Calculated properties

AgPt3O4 in Pm-3n | r²SCAN | shear modulus: 63 GPa | Young's modulus: 172 GPa
InP in Pa-3 | GGA-PBEsol | shear modulus: 34 GPa | Young's modulus: 87 GPa; vs lab value: InP (F-43m): shear modulus 34.3 GPa (isotropic average of measured elastic constants), Young's modulus 89 GPa
Ca4LaAsSe4 in I4/m | r2SCAN+rVV10 | shear modulus: 37 GPa | Young's modulus: 92 GPa
Ca6MgCu22 in Fm-3m | r²SCAN | shear modulus: 37 GPa | Young's modulus: 95 GPa
KCa2La2BiFe2TiO12 in P-1 | r²SCAN | shear modulus: 53 GPa | Young's modulus: 133 GPa
YFeGe2O7 in C2/m | r2SCAN+U | shear modulus: 29 GPa | Young's modulus: 80 GPa
HfTi7O16 in P-42m | r²SCAN | shear modulus: 58 GPa | Young's modulus: 157 GPa
ScTaN in P4/nmm | r²SCAN | shear modulus: 105 GPa | Young's modulus: 269 GPa
MoO(SO4) in P4/n | r²SCAN | shear modulus: 71 GPa | Young's modulus: 171 GPa
Si2P2H7 in P-1 | r²SCAN | shear modulus: 2 GPa | Young's modulus: 5 GPa
InCrTeO6 in P-31c | r2SCAN+U | shear modulus: 88 GPa | Young's modulus: 225 GPa
Sr2LuGaSe5 in Cmc21 | r²SCAN | shear modulus: 24 GPa | Young's modulus: 62 GPa